Computed values

| compound | space group | system | expt. | method | remark | result |
|---|---|---|---|---|---|---|
| CdZn4S5 | I-4m2, #119 | - | - | PBEsol | without LO-TO splitting | maximum zone-center phonon frequency (no LO-TO splitting) 329 cm^-1 |
| BaCaSn2O6 | P4/mmm, #123 | - | - | MACE-MPA-0+D3(BJ) (machine-learned potential) | - | lowest optical-branch frequency at the BZ center (negative for an imaginary mode) -124.1 cm^-1 |
| NbWS2Se2 | Pm, #6 | [010] axis strained by +1.5%, remaining dimensions unchanged | - | PBE+D3(BJ) | - | avg. NN distance rNN 2.476 Å; d_min(S–first shell) 2.420 Å; longest S–neighbour distance in the first coordination sphere 2.446 Å |
| YAuAl | F-43m, #216 | - | - | PBEsol | - | calculated bandgap energy 0.00 eV |
| InGaPSb | Pmm2 | - | - | PBE | - | lowest optical-branch frequency at the BZ center (negative for an imaginary mode) 56.35 cm^-1 |
| LiMg2Pt | Fm-3m, #225 | - | - | PBE | - | elastic constant C44 55.44 GPa; Poisson's ratio (Voigt–Reuss–Hill average) 0.283; polycrystalline longitudinal sound velocity 4.411 km/s; polycrystalline shear wave velocity 2.428 km/s; ΘD (elastic) 315.0 K |
| Mn2GaAlSn2 | P4mm | spins alternating (110) planes | - | PBE | - | V/N 18.0 Å^3/atom |
| Sr2MnO4 | I4/mmm, #139 | +1% uniaxial deformation along [110] | - | r2SCAN | doubtful | electron effective mass m* 0.38 m₀ |
| BaSbCl | Cc, #9 | - | - | PBE | doubtful: the gap is so narrow that the bands may be crossed or inverted | calculated bandgap energy 0.08 eV |
| Sr4SiIBr3 | P-43m | - | - | PET-OMat-S (machine-learned potential) | - | formation enthalpy -1.35 eV/atom |
| CoFe | Amm2, #38 | (100) biaxial strain, ε = +1.2% | - | PBEsol | - | longest Co–neighbour distance in the first coordination sphere 2.465 Å; strain perpendicular to the (100) plane -0.894 % |
| Fe6PtNi | P4/mmm, #123 | - | - | vdW-DF-cx | - | density of electronic states g(E) within roughly 0.2 eV on either side of the Fermi level 0.931 states/eV per atom; spin polarization near the Fermi level -59.83 %; maximum local spin moment 2.759 μB |
| CuSbTeSe | R3m, #160 | - | - | RPBE | doubtful: it includes the strain energy of another functional's geometry | formation enthalpy -0.02 eV/atom |
| PbTiO3 | Pm-3m | on the lattice of PbZrO3 | unstrained PbTiO3 (P4mm): Young's modulus = 81 GPa (298 K); unstrained PbTiO3 (cubic paraelectric, Pm-3m): C11 = 234 GPa (783 K), C44 = 62 GPa (783 K); unstrained PbTiO3 (tetragonal perovskite, P4mm): Poisson's ratio = 0.2 | PET-OMat-S (machine-learned potential) | - | G_VRH 50.11 GPa; Hill Young's modulus EH 124.3 GPa; elastic constant C11 117.5 GPa; elastic constant C12 61.17 GPa; elastic constant C44 73.67 GPa; Poisson's ratio (Voigt–Reuss–Hill average) 0.241 |
| TiNb2TaSi4 | Pmm2, #25 | +2% uniaxial deformation along [100] | - | PBE | - | calculated bandgap energy 0.00 eV |
| BIBO (bismuth triborate) | - | -0.8% uniaxial deformation along [001] | BiB3O6 (monoclinic, C2): a = 7.116, b = 4.993, c = 6.508 Å (crystal structure from earlier work, on the paper's own axes) | PBEsol | doubtful | lattice constant b 5.201 Å |